| compound | symmetry | case | measured | theory | result |
|---|---|---|---|---|---|
| cubic BAs | F-43m | temperature: 300 | thermal conductivity 1180 W/(m K) (zincblende, single crystal, 298 K, isotopically pure 11B, highest of many spots, time-domain thermoreflectance) | r²SCAN | r2SCAN Boltzmann-transport lattice thermal conductivity κ$_{l}$ along the best-conducting direction at 300 K 1409.03 W m⁻¹ K⁻¹; mean κ$_{lat}$ at 300 K with no phonon–isotope scattering (r2SCAN phonon BTE) 1655.95 W m⁻¹ K⁻¹; 4ph scattering rate Γ$_{4ph}$ normalised by the total rate for heat-carrying modes at 300 K (BTE with r2SCAN force constants) 24 %; MFP below which phonons contribute 50% of κ$_{lat}$ at 300 K (r²SCAN, BTE) 1303.7 nm; lattice contribution to the thermal conductivity along a at 300 K (Boltzmann transport, r2SCAN functional) 1409.03 W m⁻¹ K⁻¹; r2SCAN lattice thermal conductivity κ$_{L}$ in the b direction at 300 K from the phonon Boltzmann equation 1409.03 W m⁻¹ K⁻¹ |
| berlinite (AlPO$_{4}$) | #152 | - | - | DD-r2SCANH | lowest direct band-to-band transition energy minus band gap in DD-r2SCANH 0.09 eV |
| β-Na$_{3}$PS$_{4}$ | - | - | Na3PS4 (P-421c): band gap 4.05 eV (powder, UV-vis diffuse reflectance) | GW (G₀W₀@r2SCAN) | calculated bandgap 4.4 eV |
| MgZr$_{2}$S$_{3}$ | #164 | - | - | r²SCAN | imaginary part of the interband dielectric function averaged over 800–2500 nm 9.8; mean absorption cross section per unit volume of a small sphere in water at wavelengths from 700 to 1350 nm 9.3 μm² per μm³; mean absorption cross section per unit volume of a small sphere in water at wavelengths from 400 to 700 nm 27.5 μm² per μm³ |